Task: estimate the PBEsol result for SnGe<sub>2</sub>S<sub>3</sub> (space group P-3m1).
Answer: average volume per atom 20.5 Å³/atom

Q: What does PBE give for SnGe<sub>7</sub>C<sub>4</sub> (space group Cm)?
A: The average volume per atom is 16.4 Å³/atom.

Q: What does PET-MAD-S 1.6 (machine-learned potential) give for YBCO (YBa2Cu3O7)?
A: The average volume per atom is 13.2 Å³/atom.
In experiments on YBa2Cu3O7 (Pmmm), the volume is 13.24 Å³/atom (diffraction).

Task: estimate the SevenNet-l3i5+D3(BJ) (machine-learned potential) result for Ca2TiSiO6 (space group P4/mmm).
Answer: average volume per atom 10.4 Å³/atom
When Ca2TiSiO6 (Fm-3m) is measured, the volume is 10.17 Å³/atom (diffraction).

Q: What does PBEsol give for AlIn<sub>3</sub>N<sub>4</sub> (space group Pm) (+1.5% biaxial strain in the (100) plane)?
A: The average volume per atom is 14.3 Å³/atom.

Q: What does PET-OMat-S (machine-learned potential) give for In4PAs2Sb (space group Pmm2) (+2.4% biaxial strain in the (001) plane)?
A: The average volume per atom is 31.1 Å³/atom.

Q: What does PBEsol give for Cd<sub>3</sub>Pd (space group Pm-3m)?
A: The average volume per atom is 18.0 Å³/atom.

Q: What does SevenNet-l3i5 (machine-learned potential) give for Sc<sub>2</sub>PCl (space group Fmmm) (at 3 GPa)?
A: The average volume per atom is 19.6 Å³/atom.

Q: What does PBEsol give for MoV<sub>3</sub>O<sub>6</sub> (space group R3) (+0.8% biaxial strain in the (0001) plane)?
A: The average volume per atom is 9.8 Å³/atom.

Task: estimate the r2SCAN result for TlCu<sub>2</sub>Se<sub>2</sub> (space group I4/mmm).
Answer: average volume per atom 21.3 Å³/atom

Task: estimate the PBE result for GaTlSSe (space group P4/mmm).
Answer: average volume per atom 23.5 Å³/atom

Q: What does PBEsol give for TiZrS<sub>4</sub> (space group P-4m2)?
A: The average volume per atom is 18.8 Å³/atom.